Calculated properties

| Crystal | Space group | System | experiment | Functional | Remark | Calculated band gap [eV] |
|---|---|---|---|---|---|---|
| YMn2Si | R3m | (11-20) surface, 5.8 Å film | - | DFT (r2SCAN) | doubtful | 0.00 |
| hcp aluminium | P6_3/mmc, hexagonal | - | Al (Fm-3m): band gap = 0 eV (a metal, no gap) | HSE03 | - | 0.00 |
| Mg1 Ni2 Zr1 | Amm2, orthorhombic | (0 1 0) surface, 10.1 Å thick film | - | TASK | - | 0.00 |
| MnPd5 | C2/m | - | - | hybrid DFT (HSE06) | not the ground state | 0.00 |
| Co1 Ge1 Sc2 Si1 | C2/m, monoclinic | - | - | hybrid DFT (HSE06) | - | 0.00 |
| orthorhombic inverse perovskite Sr3SiO | - | (1 0 0) surface, 3.5 Å thick film | bulk Sr3SiO (Pnma): band gap = 0.84 eV (powder, diffuse reflectance) | hybrid DFT (HSE06) | - | 0.44 |
| Li2 Ra1 S4 Si1 | I-42m, tetragonal | (1 0 0) surface, 9.9 Å thick film | - | hybrid DFT (HSE06) | - | 3.61 |
| Br1 Cl2 Cs1 Pb1 | P4/mbm, tetragonal | (1 0 1) surface, 9.4 Å thick film | bulk Br1 Cl2 Cs1 Pb1 (alloy, Pnma): band gap = 2.88 eV | hybrid DFT (HSE06) | - | 4.02 |
| S1 Te1 W1 | F-43m, cubic | (0 0 1) surface, 10.2 Å thick film | - | r2SCAN+SOC | - | 0.00 |
| TaWCr2 | Fm-3m | (110) surface, 4.3 Å film | - | PBEsol+DMFT | - | 0.00 |
| BaGe7As6P6 | P-1 | - | - | DFT (r2SCAN) | - | 1.08 |
| Ge1 Ir1 La2 | - | (100) thin film, thickness: approx. 11 Å, indexing: ordered cell | - | rVV10 | - | 0.00 |
| Co2 La1 Y1 | Amm2, orthorhombic | (0 1 0) surface, 6.0 Å thick film | - | hybrid DFT (HSE06) | - | 0.00 |
| Ga2 Y1 Zn2 | I4/mmm, tetragonal | (1 0 0) surface, 6.1 Å thick film | - | DFT (LDA) | - | 0.00 |
| Ag1 Pd3 | Pm-3m, cubic | - | - | vdW-DF-cx | - | 0.00 |
| ordered Mg0.5Zn0.5S | I-42d, tetragonal | - | - | TM | - | 2.92 |